formula	case	functional	electron affinity [eV]	lab value
alpha-GeS	freestanding sheet, 1 layer	LDA	3.64	GeS (Pnma): electron affinity 4.11 eV (photoemission ionisation energy minus band gap)